Computed values

When La1 O1 P1 Zn1 (R-3m, No. 166) ([11-20] axis strained uniaxially by -4.5%) is calculated with DFT-PBEsol, the lowest optical phonon at the zone centre (negative if imaginary) is 70.70 cm⁻¹.
When Al2 O4 Sr1 (C2, No. 5) is calculated with hybrid DFT (HSE06), the theoretical band gap is 5.9 eV. In the lab, Al2 O4 Sr1 (P21) shows a band gap of 6.5 eV.
When Mo3 Ta5 (Im-3m, No. 229) is calculated with DFT (r2SCAN), the electron-phonon coupling constant λ is 0.703 and the electrons' mean free path at 300 K is 5.543 nm.
We ran DFT-PBEsol on As3 In5 O2 S1 (Pmm2, No. 25) ([100] axis strained uniaxially by +0.8%) and found that its volume is 26 Å³ per atom.
When Pt2CuGa (Cmmm) is calculated with rev-vdW-DF2, the density of states within about 0.2 eV of the Fermi level is 0.324 states/eV per atom and the mean Fermi velocity is 7.270 10⁵ m/s.
When Ge4 Hf3 Ti1 Zr4 (I-42m, No. 121) is calculated with DFT-PBEsol, the formation energy is -0.7 eV per atom.
When Cu1 Ru5 W2 (Amm2, No. 38) is calculated with SOGGA, the density of states within about 0.2 eV of the Fermi level is 0.809 states/eV per atom.
When Al2 Ga1 N3 (P4/nmm, No. 129) (under biaxial strain of +2.4% in the (110) plane) is calculated with DFT (r2SCAN), the volume is 9 Å³ per atom.